vdW-DF run on MgSbO2F (space group P21/m), -2% uniaxial strain along [001] finished: strain-induced change in total energy = 1.019 meV atom⁻¹, tension-positive uniaxial stress = -1.089 GPa
WC run on Al2ZnV (space group #119) finished: min. optical phonon freq. at Γ (imag. as negative) = 188.0 cm-1
r²SCANh+SOC run on AuSi2P3 (space group #44) finished: calculated energy band gap = 0.29 eV
r²SCAN+D3(BJ)-ATM run on Cd3MgS3Se (space group #6) finished: calculated energy band gap = 1.76 eV
rev-vdW-DF2 run on SnNb2Se6 (space group #164) finished: compression modulus = 38 GPa
PET-OMAD-S (machine-learned potential) run on MgGe2 (space group R-3m) finished: formation energy from the elements = -0.09 eV/atom
DFT (PBEsol) run on Zr3Ge3N8 (space group #166) finished: harmonic mean of the directional hole effective masses = 0.670 mₑ, Voigt–Reuss–Hill shear modulus = 75.89 GPa, VRH-averaged elastic modulus E = 202.7 GPa, C11 = 318.2 GPa, C12 = 151.8 GPa
HSE06 hybrid DFT run on AlB3P2As2 (space group #156) finished: compression modulus = 125 GPa
HSE12s run on Mn3FeB2 (space group #42), biaxially strained by +2% in the (001) plane finished: volume = 8.6 Å³/atom
r2SCAN meta-GGA run on SnZn2SiN4 (space group #82), biaxially strained by +1% in the (001) plane finished: strain perpendicular to the (001) plane = -1.155 %
DFT (PBEsol) run on In2GaP2As (space group I-4m2), +1.5% biaxial strain in the (001) plane finished: calculated Eg (direct) = 0.347 eV
DFT (PBEsol) run on TiPtAuCu (space group I-4m2) (remark: without LO-TO splitting) finished: maximum zone-center phonon frequency (no LO-TO splitting) = 237 cm-1
DFT (PBEsol) run on Ir2Nb3V3 (space group #155) finished: calculated energy band gap = 0.00 eV
DFT (PBEsol) run on Sc3YC2Se2 (space group #156), constrained to the YSc3C2S2 lattice (remark: doubtful) finished: phonon-limited basal-plane resistivity at room temperature = 34.97 μΩ-cm, phonon-induced electrical resistivity in the c direction at room temperature = 83.33 μΩ-cm, λep = 0.170, average distance an electron travels between collisions at room temperature = 14.33 nm
GAM run on niobium (space group #70) finished: min. optical phonon freq. at Γ (imag. as negative) = 40.02 cm-1
MS1 run on AlAgTeSe (space group #6) finished: calculated energy band gap = 0.00 eV
r2SCAN meta-GGA run on CaGaAlSe2S2 (space group P21), -0.8% biaxial strain in the (010) plane finished: strain-induced change in total energy = 1.136 meV atom⁻¹, mean biaxial stress (tension positive) = -0.933 GPa
AM05 run on A15 Ta3Sb finished: volume = 17.9 Å³/atom [experiment: volume 18.24 Å³/atom (diffraction)]
HSE06 hybrid DFT run on Nb2Mg3O8 (space group #12), -3% [001] uniaxial strain finished: distance from Nb to its farthest first-shell neighbor = 1.909 Å, mean strain normal to the load axis = 0.746 %
r2SCAN meta-GGA run on GaTlMg2Li2O6 (space group #5), (001) plane strained biaxially by +1.5%, remaining dimensions unchanged finished: min. optical phonon freq. at Γ (imag. as negative) = 117.2 cm-1, relative permittivity εr (electronic contribution, averaged over directions) = 4.061, directionally averaged long-wavelength refractive index = 2.015
r2SCAN meta-GGA run on TiTaC2 (space group #59) finished: volume = 10.7 Å³/atom
r²SCAN+D3(BJ)-ATM run on CaTi2O4-type magnesium aluminate (remark: without LO-TO splitting) finished: maximum zone-center phonon frequency (no LO-TO splitting) = 814 cm-1 [experiment: MgAl2O4 (cubic spinel, Fd-3m): highest zone-centre phonon 768 cm⁻¹ (single crystal, confocal Raman)]
HSE06 hybrid DFT run on Ba2CN2O (space group #166) finished: calculated energy band gap = 4.17 eV
HSE06 hybrid DFT run on Ga4ZrLu3La2 (space group #21) finished: calculated energy band gap = 0.00 eV
HSE06 hybrid DFT run on AlHfSi (space group #189) finished: calculated energy band gap = 0.00 eV
r2SCAN meta-GGA run on ScPt2Ga (space group P4/mmm) finished: calculated density = 12.89 g/cm^3, average nearest-neighbor distance = 2.760 Å, unit-cell parameter a = 3.373 Å, unit cell dimension c = 5.715 Å, Pt-site bond length averaged over the 14 nearest neighbours = 2.961 Å
DFT-LDA run on CsI2 (space group #12) finished: volume = 47.4 Å³/atom
evGW0@PBEsol run on TiHf2GeO8 (space group #21), constrained to the Hf2SnGeO8 lattice finished: calculated energy band gap = 5.37 eV
HSE06 hybrid DFT run on CZTS (space group #82), biaxially strained by +1.2% in the (001) plane finished: calculated Eg (direct) = 1.387 eV, strain-induced change in total energy = 1.446 meV atom⁻¹, mean biaxial stress (tension positive) = 0.948 GPa
r2SCAN meta-GGA run on MnMo2Ti (space group #216), constrained to the WMo2Mn lattice finished: min. optical phonon freq. at Γ (imag. as negative) = 218.5 cm-1
DFT (PBEsol) run on Al6CuAuBa2 (space group #166) finished: C33 = 103.2 GPa, C44 = 24.74 GPa, Poisson's ratio (Hill) = 0.286, aggregate compressional wave velocity VP = 4.481 km s⁻¹, polycrystalline transverse sound velocity = 2.452 km s⁻¹, Debye temperature from elastic wave velocities = 286.6 K
DFT-LDA run on chalcopyrite AgInSe2 (space group I-42d), +1.5% biaxial strain in the (110) plane finished: min. optical phonon freq. at Γ (imag. as negative) = 25.68 cm-1